Computed values

Al2Hf4CN (space group P-3m1, #164)
functional: DFT-PBEsol
volume: 15.8 Å³/atom

ZnRh4Ge2 (space group P4/mmm, #123)
functional: PET-OMat-S (machine-learned potential)
volume: 14.7 Å³/atom

Ga3In2N4Sb (space group R3m, #160)
functional: hybrid DFT (HSE06)
volume: 16.3 Å³/atom

GaBiF6 (space group R-3, #148)
functional: DFT-PBEsol
remark: doubtful
volume: 15.3 Å³/atom

IrHf (space group Cmmm, #65)
functional: r²SCAN+SOC
volume: 17.3 Å³/atom

LiBaP (space group Cmcm)
functional: DFT (LDA)
volume: 24.2 Å³/atom

MgY2B6 (space group P6/mmm)
functional: hybrid DFT (HSE06)
volume: 11.3 Å³/atom

SnPbO3 (space group Cmcm, #63)
functional: DFT (r2SCAN)
volume: 14.1 Å³/atom
experiment: SnPbO3 (Fd-3m): volume 15.39 Å³/atom (diffraction)

Ti2GeN (space group R-3m)
functional: MS-PBEl
volume: 13.1 Å³/atom

AlSrNaF6 (space group P312, #149)
functional: PET-MAD-S 1.6 (machine-learned potential)
volume: 14.0 Å³/atom
experiment: AlSrNaF6 (Pna21): volume 12.72 Å³/atom (diffraction)

AcAg2BSe3S (space group P1)
functional: DFT-PBEsol
volume: 21.4 Å³/atom

Cd3Ca2Se4Te (space group Cm, #8), +0.75% uniaxial strain along [100]
functional: optB88-vdW
volume: 26.2 Å³/atom

NiPt2CoSi2 (space group R3m, #160), -0.75% biaxial strain in the (0001) plane
functional: hybrid DFT (HSE06)
volume: 13.4 Å³/atom

ramsdellite TiO2
functional: SCAN+rVV10
volume: 11.2 Å³/atom
experiment: volume 11.43 Å³/atom (diffraction)

Ga2ZnRh2Mg (space group P-3m1, #164)
functional: DFT (LDA)
volume: 13.9 Å³/atom

AlGaSSe2 (space group Cc, #9)
functional: PET-MAD-S 1.6 (machine-learned potential)
volume: 24.3 Å³/atom